Crystal	Space group	System	Theory	V/N [Å3/atom]	experiment
Sc3O4	I4/mmm	-	r2SCAN meta-GGA	11.7	-
Li3TaZn2As4	I-42m	-	HSEsol	19.8	-
cubic perovskite SrCoO3	Pm-3m	-	r2SCAN meta-GGA	11.0	volume 11.23 Å³/atom (diffraction)
Pt2SnO6	Pnnm	-	r2SCAN meta-GGA	11.2	-
Cs2Cd3Se3S	C2	no spin	r2SCAN meta-GGA	32.3	-
CdGeS2	R-3m	-	HSE06+D3	19.3	-
Ta2OF4	Im-3m	-	r2SCAN meta-GGA	12.4	-
Ba2V3O9	P2_1	-	r2SCAN+U	14.9	volume 14.70 Å³/atom (diffraction)